Formula & Symmetry & Case & Method & Computed band-gap energy [eV] & expt. \\
\hline
In$_2$AuPd & P4/mmm, tetragonal & - & PBEsol+SOC & 0.00 & - \\
Hf2AgNi3Al2 & P-4m2 & - & r2SCAN+rVV10 & 0.00 & - \\
Mo$_2$WTaS$_8$ & P3m1, trigonal & +1.5% biaxial strain in the (0001) plane & HISS & 0.00 & - \\
CClN & Pmmn & at 1.5 GPa & r2SCAN+D3(BJ) & 5.78 & - \\
double perovskite TaScBa$_2$O$_6$ & Fm$\bar{3}$m, cubic & - & evGW0@r2SCAN & 5.18 & band gap = 4.66 eV (powder, diffuse reflectance) \\
CH$_4$ & I$\bar{4}$3m, cubic & - & r2SCAN+D4 & 8.54 & - \\
Ga$_6$TiMg & P4/mmm, tetragonal & - & r2SCAN+D3(BJ) & 0.00 & - \\
KNaLiVS4 & I-4 & on the lattice of KNaLiVSe4 & LDA & 1.23 & - \\
AgBaP & P6$_3$/mmc, hexagonal & - & HSE06 & 0.77 & - \\
AlGa$_3$PAs$_3$ & Pmm2, orthorhombic & +1.5% biaxial strain in the (001) plane, other dimensions held & revM06 & 3.08 & - \\
B$_7$P$_2$As$_3$Sb$_2$ & R3m, rhombohedral & - & PBEsol & 0.25 & - \\
WSc$_6$O$_{12}$ & R$\bar{3}$, rhombohedral & +5.4% shear strain between [1-100] and [0001] & PBEsol & 3.14 & - \\
cubic double perovskite WZnBa$_2$O$_6$ & - & +3.6% biaxial strain in the (110) plane & LDA (VWN) & 2.93 & - \\
half-Heusler RuTaSb & - & +3.6% uniaxial strain along [001], other dimensions held & LDA & 0.52 & - \\
K4HCl2Br & P2/m & - & PBEsol0 & 5.40 & - \\
BiMgBaF & P4/nmm, tetragonal & +2% biaxial strain in the (001) plane, other dimensions held & PBEsol & 0.97 & unstrained BiMgBaF (LaOAgS-type (1111) tetragonal, P4/nmm): band gap = 0.9 eV (powder, diffuse reflectance) \\
2-MnP$_4$ & P$\bar{1}$, triclinic & -2% biaxial strain in the (010) plane & LDA & 0.40 & unstrained MnP4 (monoclinic 8-layer (8L), C2/c): band gap = 0.28 eV (single crystal, thermal gap, twice the resistivity activation energy, resistivity vs temperature) \\
NaBiTi2O6 & R3 & - & HSE03+SOC & 3.74 & Bi0.5Na0.5TiO3 (rhombohedral perovskite, R3c): band gap = 3.3 eV \\
CdAgCuSiS$_2$Te$_2$ & C2, monoclinic & - & r²SCAN & 0.57 & - \\
VNa$_2$KO$_4$ & I$\bar{4}$2m, tetragonal & at 2.5 GPa & r²SCAN & 4.34 & - \\
TaTiCN & R$\bar{3}$m, rhombohedral & - & r²SCAN & 0.00 & - \\
TiAl$_2$MgO$_6$ & R3, rhombohedral & -3.6% uniaxial strain along [0001], other dimensions held & evGW0@PBEsol & 6.54 & - \\
B5N2P2As & R3m & - & HSE06 & 0.92 & - \\
NaScIn2Cl6 & R3 & - & GW (G0W0@HSE06) & 5.89 & - \\